Within vdW-DF3-opt2, B2 YIr [Pm-3m] is found to have a magnetic moment per atom of 0.00 μ_B/atom.
Within vdW-DF-cx, C16 NiZr2 is found to have a speed of sound for longitudinal waves of 4.63 km/s, a shear sound velocity of 1.78 km/s and a Θ_D of 226 K. Experiment gives NiZr2 (I4/mcm) a longitudinal speed of sound of 4.3 km/s (tetragonal CuAl2-type, 300 K, ultrasonic sound velocity), a transverse speed of sound of 1.801 km/s (tetragonal CuAl2-type, 300 K, ultrasonic sound velocity) and a Debye temperature of 221 K (calorimetric, ac calorimetry).
Within optB88-vdW, BaMgF4 [Cmc21] is found to have a mean atomic volume of 14.7 A^3/atom. In the lab, BaMgF4 (Cmc21) shows a volume of 14.44 Å³/atom (100 K, diffraction).
cubic TaC was studied in r2SCAN, where its bulk modulus B_0 equals 342 GPa. Experimentally, it has a bulk modulus of 330 GPa.